DFT results

WPBr (P-6m2, No. 187), on the lattice of WPCl by r²SCAN+rVV10 -> computed band gap 0.00 eV
InGa6AlN8 (indium gallium aluminum nitride) (P-42m, No. 111), +2.4% biaxial strain in the (001) plane, other dimensions held by DFT-PBE -> mean distance to the nearest neighbour 1.994 Å, shortest distance from N to its first shell of neighbours 1.939 Å, longest distance from N to its first shell of neighbours 2.166 Å
Zr3CoNi4Si4 (zirconium cobalt nickel silicide) (Pm, No. 6) by DFT-PBE -> density of states within about 0.4 eV of the Fermi level 0.683 states/eV per atom
Cd3SSeTe (P3m1, No. 156), +3% biaxial strain in the (0001) plane by DFT (r2SCAN) (remark: without LO-TO splitting) -> highest zone-center phonon 262 cm-1
PbBi2SnO6 (R3) by DFT (LDA) -> hole mass (harmonic mean over directions) 1.314 m_e, shear modulus (Hill average) 16.06 GPa, Young's modulus (Hill average) 45.27 GPa, elastic constant C11 169.8 GPa, elastic constant C12 149.4 GPa
ZrTe2, sheet by HSEsol (remark: doubtful: this k-mesh is coarse for a metal) -> work function 4.91 eV
Co2PtNi5 intermetallic (P4/mmm, No. 123) by SevenNet-l3i5 (machine-learned potential) -> elastic constant C44 137.9 GPa, Poisson's ratio (Hill average) 0.327, longitudinal speed of sound in a polycrystal 5.838 km/s, transverse speed of sound in a polycrystal 2.962 km/s, elastic Debye temperature 438.2 K
Ge2P2Te, 2D sheet, +2.4% biaxial strain in its plane by DFT (LDA) -> density of states within about 0.2 eV of the Fermi level 0.389 states/eV per atom, energy relative to the unstrained cell 13.26 meV/atom, mean in-plane stress, positive in tension 3.667 N/m
CoNiSi2 (Pmn21) by DFT (LDA) -> density of states within about 0.2 eV of the Fermi level 0.313 states/eV per atom
h-BN (P63/mmc), -2.4% uniaxial strain along [1-100], other dimensions held by rVV10 -> mean distance to the nearest neighbour 1.428 Å, shortest distance from B to its first shell of neighbours 1.428 Å, longest distance from B to its first shell of neighbours 1.442 Å
InAl4Sb5 (indium aluminum antimonide) (R3m, No. 160) by DFT-PBEsol -> density 4.551 g/cm³, mean distance to the nearest neighbour 2.681 Å, lattice constant a 4.413 Å, lattice constant c 53.99 Å, mean distance from the Sb site to its 4 nearest neighbours 2.702 Å
Na3VO4 (I-42m), +1.6% biaxial strain in the (001) plane by DFT-PBEsol -> static dielectric constant 5.6
CaNi2O4 (I41/a), +3.6% biaxial strain in the (001) plane by DFT-PBEsol -> volume 11.2 Å³/atom
wurtzite mercury(II) telluride (P63mc, No. 186), +2.4% biaxial strain in the (11-20) plane by DFT (r2SCAN) -> lowest optical phonon at the zone centre (negative if imaginary) 21.25 cm⁻¹
Bi2Sb2Se3Te3 (C2/m) by MACE-MPA-0 (machine-learned potential) -> volume 32.8 Å³/atom
GeZrO4 (Pc, No. 7) by MACE-MPA-0 (machine-learned potential) -> volume 11.0 Å³/atom [observed: GeZrO4 (I41/a): volume = 10.41 Å³/atom (diffraction)]
PbRuO3 (Pm-3m), on the lattice of BaRuO3 by DFT-PBE (remark: doubtful) -> magnetic moment 0.34 μB/atom
Ba3HfZr2O9 (barium hafnium zirconium oxide) (P4/mmm, No. 123) by DFT-PBE -> volume 15.1 Å³/atom
Bi4P2Te5Se (P3m1, No. 156), -1% biaxial strain in the (10-10) plane by MACE-MPA-0 (machine-learned potential) -> volume 31.9 Å³/atom
Ba3ZrTi2O9 (barium zirconium titanium oxide) (Pmm2, No. 25) by HSEsol -> computed smallest direct gap 4.016 eV
epsilon-InAu3, +0.8% uniaxial strain along [100] by DFT-PBEsol -> longest distance from In to its first shell of neighbours 2.974 Å, mean transverse strain -0.363 %
TaNbO4 (tantalum niobium oxide) (Cmmm, No. 65) by SevenNet-l3i5 (machine-learned potential) -> lowest optical phonon at the zone centre (negative if imaginary) 102.2 cm⁻¹
TiV3O6 (titanium vanadium oxide) (R3, No. 146), +1% biaxial strain in the (0001) plane by DFT (r2SCAN) (remark: doubtful: it includes the strain energy of another functional's geometry) -> energy relative to the unstrained cell -5.743 meV/atom
Fe6Co5Ni intermetallic (Cmmm, No. 65), -1% biaxial strain in the (001) plane by EAM (force field) -> volume 11.3 Å³/atom